Calculated properties

platinum(IV) selenide, isolated sheet, +3% biaxial strain in its plane by DFT-PBE (remark: without LO-TO splitting) → highest zone-center phonon frequency 217 cm-1
strontium digermanide in P3̄m1 by DFT-PBE (remark: without LO-TO splitting) → highest zone-center phonon frequency 211 cm-1
cubic tripotassium bismuthide by DFT-PBEsol (remark: without LO-TO splitting) → highest zone-center phonon frequency 112 cm-1
α-calcium difluoride, at 2.5 GPa by DFT-PBEsol (remark: without LO-TO splitting) → highest zone-center phonon frequency 334 cm-1; vs measured: CaF2 (fluorite, Fm-3m) at ambient pressure: highest zone-centre phonon = 320 cm⁻¹ (Raman spectroscopy)
YLuSe₂F₂ in R3̄m, +1.6% biaxial strain in the (0001) plane by DFT-PBE (remark: without LO-TO splitting) → highest zone-center phonon frequency 405 cm-1
HfNbCr₂Mo₄ in P4/mmm by DFT-PBEsol (remark: without LO-TO splitting) → highest zone-center phonon frequency 282 cm-1
In5PAs4 in I-4 by PBE+D3(BJ) (remark: without LO-TO splitting) → highest zone-center phonon frequency 304 cm-1
CdSiSb₂ in P3m1 by PET-MAD-S 1.6 (machine-learned potential) (remark: without LO-TO splitting) → highest zone-center phonon frequency 351 cm-1
Mg2Cd2SeTe3 in Fmm2, +0.8% biaxial strain in the (001) plane by DFT-PBEsol (remark: without LO-TO splitting) → highest zone-center phonon frequency 268 cm-1
potassium iodide in P6₃/mmc, at 1 GPa by DFT-PBE (remark: without LO-TO splitting) → highest zone-center phonon frequency 146 cm-1; vs measured: KI (Fm-3m): highest zone-centre phonon = 101 cm⁻¹ (film, far-infrared transmission)
Pb₃Si₅C₄Ge₄ in Pm by PET-OMat-S (machine-learned potential) (remark: without LO-TO splitting) → highest zone-center phonon frequency 907 cm-1
ordered MgS₀.₂Te₀.₈ in R3m by MACE-MPA-0 (machine-learned potential) (remark: without LO-TO splitting) → highest zone-center phonon frequency 342 cm-1
ordered AlP₀.₅Sb₀.₅ in P4̄m2, -1.2% uniaxial strain along [100] by DFT-PBE (remark: without LO-TO splitting) → highest zone-center phonon frequency 380 cm-1
HgCdSe2 in P3m1, at 4 GPa by rev-vdW-DF2 (remark: without LO-TO splitting) → highest zone-center phonon frequency 198 cm-1
FeSi-type ruthenium monosilicide in P2₁3 by DFT-PBEsol (remark: without LO-TO splitting) → highest zone-center phonon frequency 447 cm-1
TiGe in F4̄3m, on the lattice of SnGe by DFT (LDA) (remark: without LO-TO splitting) → highest zone-center phonon frequency 195 cm-1
SbInSe2Te in R3m by PET-OMAD-S+D3(BJ) (machine-learned potential) (remark: without LO-TO splitting) → highest zone-center phonon frequency 192 cm-1
NbCrN₂ in P6̄m2 by MACE-MPA-0 (machine-learned potential) (remark: without LO-TO splitting) → highest zone-center phonon frequency 489 cm-1
Cd2AsBr in P3m1, +1% biaxial strain in the (0001) plane by DFT-PBEsol (remark: without LO-TO splitting) → highest zone-center phonon frequency 204 cm-1
CdMnTe₂ in R3m by PET-OMat-S (machine-learned potential) (remark: not the ground state; without LO-TO splitting) → highest zone-center phonon frequency 179 cm-1
lithium indate in Cmmm by SevenNet-l3i5 (machine-learned potential) (remark: without LO-TO splitting) → highest zone-center phonon frequency 528 cm-1
RbO3 in I4/mcm by SevenNet-l3i5 (machine-learned potential) (remark: without LO-TO splitting) → highest zone-center phonon frequency 1000 cm-1
Hf2Pd in I4/mmm by DFT-r2SCAN (remark: without LO-TO splitting) → highest zone-center phonon frequency 175 cm-1
Mn₂HgTe₃ in I4̄m2 by PET-OMat-S (machine-learned potential) (remark: not the ground state; without LO-TO splitting) → highest zone-center phonon frequency 177 cm-1
MnCo6 in Cmcm by PET-OMat-S (machine-learned potential) (remark: without LO-TO splitting) → highest zone-center phonon frequency 329 cm-1
SiO2 in P1 by DFT-PBEsol (remark: without LO-TO splitting) → highest zone-center phonon frequency 1181 cm-1; vs measured: SiO2 (rutile (stishovite), P42/mnm): highest zone-centre phonon = 967 cm⁻¹ (Raman scattering)
InAl₃P₂As₂ in Pm, +2.4% biaxial strain in the (001) plane, other dimensions held by DFT-PBE (remark: without LO-TO splitting) → highest zone-center phonon frequency 368 cm-1
BaAlSi in P6̄m2, -1.5% biaxial strain in the (0001) plane by DFT-r2SCAN (remark: without LO-TO splitting) → highest zone-center phonon frequency 444 cm-1
MoSeTe in P6̄m2, +1.5% shear strain between [11-20] and [0001] by r²SCAN+rVV10 (remark: without LO-TO splitting) → highest zone-center phonon frequency 341 cm-1
molybdenum(IV) sulfide, isolated sheet by DFT-PBEsol (remark: without LO-TO splitting) → highest zone-center phonon frequency 472 cm-1
SrTaO₃ in Pm3̄m, on the lattice of BaTaO3 by MACE-MPA-0 (machine-learned potential) (remark: without LO-TO splitting) → highest zone-center phonon frequency 475 cm-1
corderoite (Hg3S2Cl2) in I213, at 4 GPa by PET-OMAD-S (machine-learned potential) (remark: without LO-TO splitting) → highest zone-center phonon frequency 320 cm-1